DFT results

Q: What does DFT-r2SCAN give for an ultrathin sheet of GeS (in the unit cell of SnS) (remark: doubtful: it relaxed to a cell whose proportions differ from the given one's by over 8%)?
A: The conduction-band effective mass is 0.31 m_0.

Q: What does DFT-PBE give for Si3Ge3N8 (Pm, #6) ([100]–[010] shear strain: +4.5%)?
A: The mean NN distance is 1.771 Å, the shortest Ge–X distance (X in the first shell) is 1.823 Å and the longest center-to-vertex distance in the Ge coordination polyhedron is 1.870 Å.

Task: estimate the DFT (LDA) result for a sheet of SnBi2Se2Te2 (remark: doubtful).
Answer: VBM depth below vacuum 4.91 eV

Q: What does DFT-PBEsol give for Cd4Se3Te (Pmm2) (on the lattice of Hg4Se3Te)?
A: The compression modulus is 44 GPa.

Task: estimate the SevenNet-0 (machine-learned potential) result for In5CuNi4 (P4/m, #83).
Answer: atomic volume 15.8 Å3/atom

Task: estimate the vdW-DF-cx result for GeTiO2Se (Pmm2, #25).
Answer: atomic volume 15.7 Å3/atom

Task: estimate the DFT-PBEsol result for CoRuNb (Imma, #74) ((100) plane strained biaxially by +2%, remaining dimensions unchanged).
Answer: mean NN distance 2.571 Å, shortest Co–X distance (X in the first shell) 2.395 Å and longest center-to-vertex distance in the Co coordination polyhedron 2.478 Å

Task: estimate the rVV10 result for Mn2Pb2Te5 (P-3m1, #164).
Answer: net spin moment 0.91 Bohr magnetons per atom

Q: What does DFT-PBEsol give for Rb2TiCl4Br2 (Imm2) (remark: doubtful)?
A: The conduction-band effective mass is 1.96 m_0.

Task: estimate the PBE+D3(BJ)+SOC result for PbZn (P-6m2, #187).
Answer: DOS near E_F (about ±0.2 eV) 0.398 states/eV per atom

Q: What does GFN1-xTB (tight binding) give for In4As3N (P-43m, #215)?
A: The atomic volume is 24.6 Å3/atom.

Task: estimate the DFT-PBEsol result for Pb3Si3N8 (R3) (on the lattice of Ge3Si3N8).
Answer: conduction-band effective mass 0.20 m_0

Task: estimate the DFT-PBEsol result for Cu.
Answer: compression modulus 165 GPa
In experiments on Cu (Fm-3m), the bulk modulus is 137.8 GPa.

Task: estimate the PET-MAD-S 1.6 (machine-learned potential) result for an ultrathin sheet of NbTe2 (isotropic in-plane strain of +2.4%).
Answer: strain energy 9.034 meV atom⁻¹ and average in-plane stress (tensile positive) 1.480 N/m

Q: What does DFT-PBEsol give for Ni5Ru2Ge2Si2 (P3m1, #156)?
A: The calculated E_g is 0.00 eV.

Q: What does DFT-PBEsol give for MnHgSSe (P3m1, #156) (remark: not the ground state)?
A: The net spin moment is 1.24 Bohr magnetons per atom.

Q: What does DFT (LDA) give for SrZrC2I2 (Cm) (+1.6% biaxial strain in the (001) plane)?
A: The DOS near E_F (about ±0.2 eV) is 0.340 states/eV per atom, the strain energy is 3.166 meV atom⁻¹ and the average in-plane stress (tensile positive) is 1.427 GPa.

Q: What does PBEsol+D3(BJ) give for Na6AsPS4Se4 (P1, #1)?
A: The hole effective mass (harmonic mean over directions) is 0.836 m_0.

Task: estimate the r2SCAN+rVV10 result for Fe3Y (R-3m, #166) ((0001) plane strained biaxially by +1.6%).
Answer: DOS near E_F (about ±0.4 eV) 0.737 states/eV per atom, near-E_F spin polarization -58.41 % and largest on-site spin moment 2.628 Bohr magnetons
As measured, unstrained Fe3Y (R-3m) has an ordered moment of 1.77 μB (polycrystal, for Fe, 2 K, mean over Fe sites).

Q: What does SevenNet-0+D3(BJ) (machine-learned potential) give for ZnCl2 (P42/nmc)?
A: The atomic volume is 24.3 Å3/atom.
In experiments on ZnCl2 (P21/c), the volume is 25.33 Å³/atom (diffraction).

Q: What does rigid-ion Morse (force field) give for GeSnO4 (F-43m, #216)?
A: The atomic volume is 24.7 Å3/atom.

Task: estimate the DFT-PBE result for SbFeO3 (R3m, #160) (+1.5% uniaxial strain parallel to [0001]).
Answer: hole effective mass (harmonic mean over directions) 1.590 m_0, largest on-site spin moment 3.745 Bohr magnetons, strain energy 0.746 meV atom⁻¹ and σ (uniaxial, tension positive) 1.441 GPa

Q: What does PET-OMat-S (machine-learned potential) give for GaB5N3P3 (P3m1) (remark: doubtful: it includes the strain energy of another functional's geometry)?
A: The ΔE_f is 0.28 eV atom⁻¹.

Task: estimate the LAK result for TaVO4 (I-4m2, #119).
Answer: net spin moment 0.33 Bohr magnetons per atom